* B2 LaAg: LDA average volume per atom 25.5 A^3/atom [observed: volume 26.58 Å³/atom (diffraction)]
* TaW2MoSe8 (space group #25), +2% biaxial strain in the (010) plane: PBE+D3(BJ) calculated electronic band gap 0.00 eV
* CdZnSSe (space group #25), at 0.5 GPa: PBE+D3(BJ) average volume per atom 23.7 A^3/atom
* Hf2CN (space group #166): PBE ρ 13.11 g/cm3, lattice parameter a 3.248 Å, mean bond length between the Hf site and its 6 nearest neighbours 2.297 Å